formula; symmetry; case; method; remark; result; measured
Mn6SiO8; I-4; -; r2SCAN+U; -; volume 13.0 Å³ per atom; -
Ra3SrSi2O8; P-3m1; -; DFT-r2SCAN; -; volume 16.8 Å³ per atom; -
NiPd; P-6m2; -; DFT-r2SCAN; -; "density 10.50 g/cm³; cohesive energy 4.27 eV/atom; states at Fermi level 1.431 per eV per atom"; -
Nb2MnB2; P4/mbm; -; DFT-r2SCAN; -; "largest atomic moment 2.30 μB; magnetisation 0.00 T; size of the spin polarisation at Fermi level 0.00 %; lead of parallel spins over the best other order -14 meV per magnetic atom"; -
chalcopyrite magnesium silicon nitride; -; -; GW (G0W0 from r2SCAN); -; theoretical band gap 5.53 eV; MgSiN2 (Pna21): band gap 5.6 eV (X-ray emission and absorption)
AgMn4AsTe3; Pmm2; -; r2SCAN+rVV10; -; energy of formation -0.38 eV per atom; -
Ba3Zn3Bi4; C2/c; -; DFT-r2SCAN; -; energy of formation -0.70 eV per atom; -
NaCu2O2; Pnma; -; DFT-r2SCAN; -; "largest atomic moment 0.60 μB; magnetisation 0.00 T; lead of parallel spins over the best other order -5 meV per magnetic atom"; ordered moment 0.56 μB (orthorhombic, powder, for Cu, neutron diffraction)
Ti7FeC6N2; Fm-3m; -; DFT-r2SCAN; -; "shear modulus 203 GPa; Young's modulus 487 GPa"; -
AlTe; R3m; (11-20) surface; DFT-r2SCAN; -; surface energy 0.57 J/m²; -
lanthanum(III) phosphate; I41/a; spin-restricted; r2SCAN+rVV10; -; energy of formation -3.30 eV per atom; LaPO4 (P21/c): formation enthalpy -1994 kJ/mol (powder, 298 K, oxide melt solution calorimetry)
Fe3Pt4 (3-1-21) surface; R3; -; DFT-r2SCAN; -; surface energy 1.75 J/m²; -
CuAlSnF7; P1; -; r2SCAN+rVV10; -; energy of formation -2.80 eV per atom; -
Be2AlF7; R-3; -; DFT-r2SCAN; -; volume 12.6 Å³ per atom; -
CoGaNbS5; P21/m; -; r2SCAN+rVV10; -; energy of formation -0.84 eV per atom; -
La3Y2Si5; Amm2; -; DFT-r2SCAN; the magnetic order is undecided; net moment 0.02 μB per atom; -
W2MoN5; Cm; -; DFT-r2SCAN; -; "cohesive energy 6.18 eV/atom; states at Fermi level 0.02 per eV per atom"; -
MgSc4ON4; I4/m; -; DFT-r2SCAN; -; volume 11.1 Å³ per atom; -
BiGeS4; P-1; -; r2SCAN+rVV10; -; energy of formation -0.36 eV per atom; -
Mn3MoN4; Pmn21; -; DFT-r2SCAN; -; "largest atomic moment 3.68 μB; magnetisation 0.00 T; lead of parallel spins over the best other order -284 meV per magnetic atom"; -
PbNi2SnO6; R3; -; r2SCAN+U; -; bulk modulus 172 GPa; -
copper metastannate; P21/c; -; r2SCAN+rVV10; -; energy of formation -1.45 eV per atom; -
Cs4Os2O3Br9; I4/mmm; -; r2SCAN+rVV10; the magnetic order is undecided; net moment 0.06 μB per atom; -
Sr3MnAsF5; R-3m; -; r2SCAN+U; -; "shear modulus 36 GPa; Young's modulus 91 GPa"; -